Computed values

B$_{3}$N$_{2}$P(100) (Imm2, orthorhombic), film thickness 6.9 Å by HSE06@PBE => valence band maximum below the vacuum level 6.5 eV
CsKBr2 (R-3m), (11-20) surface, 7.4 Å film by DFT (PBE) => valence band maximum below the vacuum level 5.2 eV
wurtzite silicon carbide(10$\bar{1}$0), 10.7-Å-thick slab passivated with hydrogen by WC => valence band maximum below the vacuum level 4.9 eV
tin(IV) fluoride (I4/mmm, tetragonal), two-dimensional (2D) nanosheet, 2 monolayers by DFT (LDA) => valence band maximum below the vacuum level 11.0 eV
Cd3SSeTe (Imm2), (100) surface, 6.6 Å film by HSE06@PBE => valence band maximum below the vacuum level 5.9 eV
GeBi$_{2}$Te$_{4}$ (R$\bar{3}$m, rhombohedral), two-dimensional (2D) nanosheet, layer count 1 by r2SCAN+rVV10 => valence band maximum below the vacuum level 5.4 eV
tetradymite-type Bi2SeTe2 (R-3m), sheet, 3 layers by RPBE+D3(BJ) => valence band maximum below the vacuum level 5.1 eV
germanium diselenide(010) (Fdd2, orthorhombic), film thickness 16.1 Å by PW91 => valence band maximum below the vacuum level 5.8 eV
TiGeO$_{4}$(100) (Pmn2$_{1}$, orthorhombic), film thickness 8.7 Å by LDA+U => valence band maximum below the vacuum level 6.5 eV
cassiterite (tin dioxide), (001) surface plane, film thickness 4.8 Å by PBE0@PBE => valence band maximum below the vacuum level 8.0 eV; vs observed: SnO2 (rutile, P42/mnm): ionisation energy 8.5 eV
SnGeTe2 (Cm), (010) surface, 4.3 Å film by LAK => valence band maximum below the vacuum level 4.3 eV
rutile hafnium oxide(110), film thickness 10.4 Å by DFT (r2SCAN) => valence band maximum below the vacuum level 7.2 eV